Crystal	Space group	Case	Functional	Result	experimental value
K₄Na₂PSb	P6̄m2	-	DFT (r2SCAN)	lowest optical phonon frequency at Γ (imaginary shown as negative) 54.23 cm^-1	-
InS (indium monosulfide)	R3m	biaxial ε∥ = -2.4%, (0001) plane	HSE06+D3(BJ)	computed lowest direct bandgap 2.169 eV	unstrained InS (Pnnm): smallest direct gap 2.44 eV (single crystal, 300 K, optical measurements)
Cd₂Hg₂SSe₂Te	Pm	-	DFT-PBEsol	shear sound speed (polycrystalline) 1.434 km s⁻¹; Debye temperature derived from elastic moduli 156.8 K	-
ClFRb	I4/mmm	-	PBEsol+D3(BJ)	harmonic mean of the directional hole effective masses 3.136 m_0; modulus of rigidity (Hill average) 12.69 GPa; polycrystalline Young's modulus (Hill) 33.34 GPa; C11 44.41 GPa; C12 25.52 GPa	-
BeCd₂Hg₂Te₅	P1	-	DFT (r2SCAN)	mean interatomic distance between mercury and its 4 nearest neighbouring atoms 2.845 Å	-
Pb2MgSnTe4	R3m	+2% biaxial strain in the (11-20) plane	DFT-PBEsol	lowest optical phonon frequency at Γ (imaginary shown as negative) 33.25 cm^-1	-
AlN₂Sc	I4₁/amd	-	RS-DDH	computed VBM–CBM gap 1.9 eV	-
Be₂CdO₄Zn	P3m1	-	DD-r²SCANH+SOC	computed VBM–CBM gap 2.7 eV	-